DFT (PBEsol) run on monoclinic Bi3SbV4O16 [P2, No. 3] finished: me* = 1.39 m0
DFT (PBEsol) run on wurtzite ZnS [P63mc], +1.5% biaxial strain in the (11-20) plane finished: lattice parameter a = 3.812 angstrom, length of lattice vector c = 6.299 angstrom, calculated density = 4.138 g/cc, avg. NN distance rNN = 2.328 angstrom, minimum first-shell distance around Zn = 2.328 angstrom, longest Zn bond length in the first coordination shell = 2.343 angstrom; vs measured: unstrained ZnS (P63mc): a = 3.823 Å (298 K, powder X-ray diffraction); unstrained ZnS (wurtzite 2H, P63mc): density 4.09 g/cm³ (X-ray density)